Computed values

Ba2RuSnO6 (Fm-3m) | GGA-PBE | net magnetic moment μ: 0.22 Bohr magnetons per atom
Ni3TeO6 (R3), -3% biaxial strain in the (0001) plane | SCAN | net magnetic moment μ: 0.20 Bohr magnetons per atom
A-type Nd₂O₃ | PW91 | net magnetic moment μ: 1.20 Bohr magnetons per atom
Pd₃Pt₃Fe₂ (P4mm, No. 99) | PW91 | net magnetic moment μ: 1.04 Bohr magnetons per atom
AlCo₂Ti (P4/mmm, No. 123) | RPBE | net magnetic moment μ: 0.25 Bohr magnetons per atom; vs experiment: AlCo2Ti (Fm-3m): saturation moment per atom 0.1875 μB (5 K, SQUID magnetometry)
CoBr₂, two-dimensional structure | GGA-PBEsol | net magnetic moment μ: 0.98 Bohr magnetons per atom
L10 FeNi (P4/mmm), -3% uniaxial strain along [110], other dimensions held | r2SCAN meta-GGA | net magnetic moment μ: 1.73 Bohr magnetons per atom; vs experiment: unstrained Fe0.5Ni0.5 (alloy, Fm-3m): saturation moment per atom 1.69 μB (experimental value quoted from Swartzendruber et al.)
Ti₂NbMoO₈ (C2/m, No. 12), at 8 GPa | optB88-vdW | net magnetic moment μ: 0.16 Bohr magnetons per atom